First-principles data

According to PET-OMAD-S (machine-learned potential), InAl3As2P2 (P3m1) (-1% axial strain in the [11-20] direction) has a mean atomic volume of 22.8 Å³/atom. In the lab, CoPt (P4/mmm) shows a volume of 13.34 Å³/atom (diffraction). According to r²SCAN, CoPt (Amm2) has a mean atomic volume of 13.4 Å³/atom. In the lab, C20H18 (C2) shows a volume of 9.16 Å³/atom (130 K, diffraction). At the rVV10 level, C20H18 (C2) shows a mean atomic volume of 8.7 Å³/atom. Experimentally, CH3Cl3Sn (Pnma) at ambient pressure has a volume of 20.38 Å³/atom (293 K, diffraction). At the HSE06+D3 level, CH3Cl3Sn (Pnma) (P = 3 GPa) shows a mean atomic volume of 16.5 Å³/atom. According to GGA-PBEsol, Y4RuNi3 (I4/mmm) has a mean atomic volume of 18.6 Å³/atom. According to GGA-PBEsol, In2PSb (P-4m2) (at 6 GPa) has a mean atomic volume of 21.8 Å³/atom. At the r²SCAN level, In2PAs (P-3m1) (ordered P-3m1 structure with 25% unlike-atom pairs) shows a mean atomic volume of 22.2 Å³/atom. At the GGA-PBEsol level, Cu3P2 (P42/nmc) shows a mean atomic volume of 14.7 Å³/atom. At the r²SCAN level, TiMo5Al2 (P-4m2) shows a mean atomic volume of 15.2 Å³/atom. At the PET-OMat-S (machine-learned potential) level, FeCo3Pt (P21/m) (at 8 GPa) shows a mean atomic volume of 11.0 Å³/atom. According to rev-vdW-DF2, ZrTiSe2S2 (P2/m) has a mean atomic volume of 22.0 Å³/atom. When AgAlS2 (P3m1) is measured, the volume is 18.14 Å³/atom (diffraction). According to PET-OMat-S (machine-learned potential), AgAlS2 (P3m1) has a mean atomic volume of 18.7 Å³/atom. At the r²SCAN level, RbCrTe2 (C2/c) shows a mean atomic volume of 38.3 Å³/atom. According to B1WC, Mg3WO6 (R3) has a mean atomic volume of 10.4 Å³/atom. At the SevenNet-l3i5 (machine-learned potential) level, FeMn2Ni (P2/m) shows a mean atomic volume of 10.7 Å³/atom. At the GGA-PBEsol level, MnPtNiIn (F-43m) (P = 4 GPa) shows a mean atomic volume of 14.4 Å³/atom. In experiments on unstrained InN (P63mc), the volume is 15.39 Å³/atom (diffraction). According to HSE, InN (P42/mnm) ((001) plane strained biaxially by -0.5%) has a mean atomic volume of 16.1 Å³/atom. As measured, unstrained Ge (P43212) has a volume of 20.45 Å³/atom (diffraction). According to LDA, Ge-III ((100) plane strained biaxially by +3%) has a mean atomic volume of 21.2 Å³/atom. In the lab, ScTe (P63/mmc) shows a volume of 24.71 Å³/atom (293 K, diffraction). According to GGA-PBEsol, ScTe (P63/mmc) has a mean atomic volume of 24.4 Å³/atom. According to PET-OMat-S+D3(BJ) (machine-learned potential), As3SbSTe5 (R3m) has a mean atomic volume of 26.7 Å³/atom. At the PET-OMat-S (machine-learned potential) level, WMoRuNi (Pmm2) shows a mean atomic volume of 14.1 Å³/atom. At the GGA-PBEsol level, Cu5S (C2/m) shows a mean atomic volume of 11.9 Å³/atom. According to GGA-PBEsol, V8Ir (I4/mmm) has a mean atomic volume of 13.0 Å³/atom. At the r²SCAN level, Ca2Ag7AuP4 (Pm) shows a mean atomic volume of 18.7 Å³/atom. According to r²SCAN, InAlAs2 (P3m1) has a mean atomic volume of 25.5 Å³/atom. At the r²SCAN level, Sc4PdNi3 (R-3m) shows a mean atomic volume of 16.2 Å³/atom. According to GGA-PBEsol, Ba2SnIn (Cm) (-1.5% uniaxial strain along [100]) (remark: doubtful: it relaxed to a cell whose proportions differ from the given one's by over 8%) has a mean atomic volume of 44.1 Å³/atom. According to GGA-PBEsol, Nb4MnRu (Pmmn) has a mean atomic volume of 15.6 Å³/atom. In experiments on C6H8O2 (C2/c) at ambient pressure, the volume is 9.31 Å³/atom (150 K, diffraction). According to rVV10, C6H8O2 (C2/c) (P = 4 GPa) has a mean atomic volume of 7.4 Å³/atom. At the GGA-PBEsol level, CuScSeTe (R3m) shows a mean atomic volume of 26.2 Å³/atom. According to SevenNet-l3i5 (machine-learned potential), Cr4HfSe8 (P-3m1) has a mean atomic volume of 21.3 Å³/atom. According to r²SCAN, Ga3Al3N4As2 (P3m1) has a mean atomic volume of 14.1 Å³/atom.